Task: estimate the HSE06 hybrid DFT result for V3CrW2 (No. 38).
Answer: volume 13.6 Å³ per atom

Task: estimate the r2SCAN-L result for AgAu2In (No. 123).
Answer: density of states within about 0.4 eV of the Fermi level 0.284 states/eV per atom

Q: What does rVV10 give for TiP2O6F2 (P-3)?
A: The bulk modulus is 30 GPa.

Task: estimate the HSE06 hybrid DFT result for Zn7Se2S4Te (Cm).
Answer: calculated band gap 1.95 eV

Q: What does r2SCAN meta-GGA give for A15 V3Ge (No. 223) (uniaxially strained by -0.5% along [001])?
A: The volume is 13.3 Å³ per atom.
As measured, unstrained V3Ge (Pm-3n) has a volume of 13.65 Å³/atom (diffraction).

Q: What does HSE06 hybrid DFT give for YLuV2O8 (No. 82)?
A: The elastic Debye temperature is 493.5 K.

Task: estimate the r2SCAN meta-GGA result for TiNi5Al4 (P4/mmm).
Answer: volume 12.1 Å³ per atom

Task: estimate the DFT (PBEsol) result for Sc2InGa3N6 (No. 6) (remark: doubtful).
Answer: hole mass (harmonic mean over directions) 0.852 m_e

Q: What does r2SCAN meta-GGA give for LaCo4Al3 (No. 166)?
A: The density is 6.573 g/cm³, the mean distance to the nearest neighbour is 2.455 Å, the lattice constant a is 3.989 Å, the lattice constant c is 25.05 Å and the mean distance from the Co site to its first shell of neighbours is 2.561 Å.

Task: estimate the HSE06 hybrid DFT result for Ti8Al2BiSb (No. 2).
Answer: density of states within about 0.4 eV of the Fermi level 0.589 states/eV per atom and highest zone-centre vibration of the computed cell 315.3 cm⁻¹

Q: What does optB88-vdW give for KC2S2 (No. 139) (remark: without LO-TO splitting)?
A: The highest zone-center phonon frequency is 1422 cm⁻¹.

Task: estimate the rSCAN result for TaW (No. 129).
Answer: density of states within about 0.2 eV of the Fermi level 0.617 states/eV per atom and mean Fermi velocity 6.993 10⁵ m/s